We ran LDA (VWN) on ZnZr3 (I4/mmm) and found that its computed energy band gap is 0.00 eV.
In the lab, Cu2InGaTe4 (alloy, I-42d) shows a band gap of 1.27 eV (film, optical absorption). We ran hybrid DFT (HSE06) on Cu2InGaTe4 (I-4) and found that its computed energy band gap is 1.15 eV.
When SnHfSe2Te2 (C2/m) (+1% biaxial strain in the (100) plane) is calculated with HSE12+SOC, the computed energy band gap is 0.00 eV.
When RbSe (P-6m2) is calculated with hybrid DFT (HSE06), the computed energy band gap is 1.72 eV.
We ran HISS on ordered Mg0.5Hg0.5S0.75Se0.25 (R3m) (-1% biaxial strain in the (11-20) plane) and found that its computed energy band gap is 1.49 eV.
In the lab, AlN (phase not stated) shows a band gap of 6.2 eV (298 K, second group's measurement, ±0.1 eV, optical absorption). We ran hybrid DFT (HSE06) on AlN (Fm-3m) and found that its computed energy band gap is 6.10 eV.
We ran DFT (r2SCAN) on ordered Sn0.25Si0.75 (P-6m2) and found that its computed energy band gap is 0.00 eV.
Experimentally, GaN (P63mc) has a band gap of 3.39 eV (300 K). We ran SOGGA11 on wurtzite GaN (P63mc) and found that its computed energy band gap is 2.08 eV.
We ran hybrid DFT (HSE06) on Au4Al3 (I4/mmm) (+1.8% shear strain between [110] and [001]) and found that its computed energy band gap is 0.00 eV.
When NiCuGe3O8 (Cm) (-1.5% biaxial strain in the (100) plane) is calculated with HISS, the computed energy band gap is 4.73 eV.
We ran rVV10 on Pt2SnHfSe8 (P2/m) (-1.2% uniaxial strain along [100]) (remark: doubtful: the gap is so narrow that the bands may be crossed or inverted) and found that its computed energy band gap is 0.08 eV.
We ran HSE03+SOC on Pd2AgGa (I4/mmm) and found that its computed energy band gap is 0.00 eV.
When BiSb3S4Te2 (Pm) is calculated with HSE06+D3(BJ), the computed energy band gap is 1.07 eV.
We ran MGGAC on Cd4CsP2As (P4/mmm) and found that its computed energy band gap is 1.10 eV.
We ran hybrid DFT (HSE06) on PbTiO3 (C2/m) (on the lattice of PbHfO3) and found that its computed energy band gap is 3.48 eV.
We ran DFT (r2SCAN) on ordered Cd0.6Hg0.4S0.8Te0.2 (Imm2) (+1.5% biaxial strain in the (100) plane) (remark: doubtful: the gap is so narrow that the bands may be crossed or inverted) and found that its computed energy band gap is 0.09 eV.